DFT results

Task: estimate the r²SCAN result for As (arsenic) (space group Pm-3m, cubic).
Answer: V/N 20 A^3/atom
In experiments on As (R-3m), the volume is 21.30 Å³/atom (4 K, diffraction).

Task: estimate the GGA-PBEsol result for TiCoLa2O6 (space group Fm-3m, cubic).
Answer: lattice parameter along the a axis 7.689 Å, density 7.021 g cm⁻³ and mean nearest-neighbor separation 2.081 Å

Q: What does GGA-PBEsol give for PtNa2H4 (space group I4/mmm, tetragonal) ((100) biaxial strain, ε = +3%)?
A: The CBM effective mass is 0.52 m₀.

Q: What does r²SCAN give for Ge4SiC3 (space group P3m1, trigonal)?
A: The calculated energy gap is 0.0 eV.

Q: What does PET-OMat-S (machine-learned potential) give for TiZr2HfO8 (space group C222, orthorhombic) (uniaxial strain ε = +0.8% along [001]) (remark: without LO-TO splitting)?
A: The top zone-centre optical mode is 788 cm^-1.

Q: What does r²SCAN give for Zn3Mg3SSe5 (space group Cm, monoclinic) ((001) biaxial strain, ε = +2.25%)?
A: The maximum distance from Zn to its first-shell neighbors is 2.545 Å and the out-of-plane strain ε⊥ for the (001) orientation is -1.530 %.

Task: estimate the GGA-PBE result for B1 indium mononitride (remark: doubtful: so small a gap may close between the k-points).
Answer: calculated energy gap 0.0 eV
As measured, InN (wurtzite, P63mc) has a band gap of 0.7 eV (298 K, approximate).

Task: estimate the Tersoff (force field) result for Ge2Si (space group P3m1, trigonal).
Answer: V/N 22 A^3/atom

Task: estimate the CHGNet 0.3.0 (machine-learned potential) result for W2TaO8 (space group Cmmm, orthorhombic).
Answer: B0 237 GPa

Task: estimate the PBE+D3+SOC result for TeI2 (tellurium(II) iodide) (space group P42/mnm, tetragonal).
Answer: V/N 46 A^3/atom

Task: estimate the PET-MAD-S 1.6 (machine-learned potential) result for ZnCdS2 (space group P3m1, trigonal).
Answer: V/N 22 A^3/atom

Task: estimate the r²SCAN result for TiVCSi (space group R3m) (on the lattice of ZrVCSi).
Answer: DOS within ~0.2 eV of EF 0.890 states/eV per atom and average Fermi velocity 2.695 10⁵ m/s

Q: What does WC give for cubic LaAlO3 (space group Pm-3m) (+2.25% shear strain between [001] and [110])?
A: The hole effective mass mh* harmonically averaged over directions is 0.913 m₀, the elastic strain energy is 2.799 meV/atom and the shear stress component is 3.680 GPa.

Q: What does r²SCAN give for δ′-NbN (space group P63/mmc)?
A: The E_f is -1.4 eV atom⁻¹.
Experimentally, NbN (phase not stated) has a formation enthalpy of -237.42 kJ/mol (298 K).

Task: estimate the PET-OMat-S (machine-learned potential) result for PdCo8Fe3 (space group P2/m, monoclinic) ((010) biaxial strain, ε = +2%).
Answer: elastic strain energy 3.780 meV/atom and ⟨σ∥⟩ (tension positive) 2.343 GPa

Q: What does GFN1-xTB (tight binding) give for BAl3P2As2 (space group P3m1, trigonal)?
A: The second-order elastic constant C44 is 28.47 GPa, the isotropic Poisson ratio (VRH) is 0.304, the Vickers hardness HV from an empirical formula is 5.599 GPa, the polycrystalline longitudinal sound velocity is 6.336 km s⁻¹, the isotropic aggregate VS is 3.365 km s⁻¹ and the ΘD (elastic) is 417.8 K.

Q: What does PBE+D3(BJ) give for Pt3S2Se4 (space group Cm, monoclinic)?
A: The E_f is -0.4 eV atom⁻¹.

Q: What does GGA-PBEsol give for K2SbNbO6 (space group Pmm2) (-2% biaxial strain in the (100) plane)?
A: The maximum distance from Nb to its first-shell neighbors is 2.005 Å and the out-of-plane strain ε⊥ for the (100) orientation is 0.797 %.

Q: What does MACE-MPA-0 (machine-learned potential) give for CaPbTi2O6 (space group P4/mmm) (at 8 GPa)?
A: The V/N is 12 A^3/atom.

Q: What does PET-OMat-S (machine-learned potential) give for MnY2BaO5 (space group Immm, orthorhombic) (uniaxial strain ε = -1.6% along [100])?
A: The V/N is 15 A^3/atom.

Q: What does r2SCAN+D3(BJ) give for SnSTe (space group R3m, rhombohedral)?
A: The E_f is -0.1 eV atom⁻¹.

Q: What does GGA-PBE give for Al2Ni2Si (space group P63/mmc, hexagonal)?
A: The E_f is -0.3 eV atom⁻¹.

Q: What does PET-OMat-S (machine-learned potential) give for NbVK2O6 (space group P4/mmm, tetragonal)?
A: The polycrystalline shear modulus in the Voigt-Reuss-Hill approximation is 113.3 GPa, the Hill-averaged Young's modulus is 276.8 GPa, the second-order elastic constant C11 is 349.4 GPa, the second-order elastic constant C12 is 69.43 GPa, the second-order elastic constant C13 is 74.12 GPa and the second-order elastic constant C33 is 357.2 GPa.

Task: estimate the DFT-LDA result for tetragonal bismuth(III) oxyiodide ((001) biaxial strain, ε = +1.6%).
Answer: calculated energy gap 1.2 eV
Measurements on unstrained BiOI (P4/nmm) find a band gap of 1.8 eV.

Q: What does PET-OMAD-S (machine-learned potential) give for Ta3V3GaGe (space group R3)?
A: The V/N is 15 A^3/atom.

Task: estimate the PET-OMAD-S (machine-learned potential) result for MgCdZnSe3 (space group P3m1).
Answer: V/N 26 A^3/atom

Task: estimate the GGA-PBE result for Ni8CoPt3 (space group Pmmm, orthorhombic).
Answer: DOS within ~0.4 eV of EF 1.401 states/eV per atom, spin polarisation in the vicinity of the Fermi level -54.49 % and maximum spin magnetic moment on a single atom 1.817 μB

Q: What does mBJ give for HfAl2CaO6 (space group I-42m, tetragonal)?
A: The CBM effective mass is 1.09 m₀.

Q: What does PBE+U give for LiAsVO4 (space group Cmcm, orthorhombic)?
A: The lattice parameter along the a axis is 5.784 Å, the lattice parameter b is 8.848 Å and the lattice parameter c is 6.272 Å.

Task: estimate the CHGNet 0.3.0 (machine-learned potential) result for Cr3Mo3Si2 (space group R32, rhombohedral) (uniaxial strain ε = +3% along [0001]).
Answer: V/N 13 A^3/atom

Task: estimate the PET-OMat-S+D3(BJ) (machine-learned potential) result for AlGa5P4As2 (space group Cm, monoclinic) ((100) biaxial strain, ε∥ = -4.5%, ε⊥ = 0).
Answer: elastic strain energy 52.08 meV/atom and ⟨σ∥⟩ (tension positive) -9.726 GPa

Task: estimate the HSE result for a sheet of MnBi2S4 (+1% biaxial strain in its plane).
Answer: calculated energy gap 1.7 eV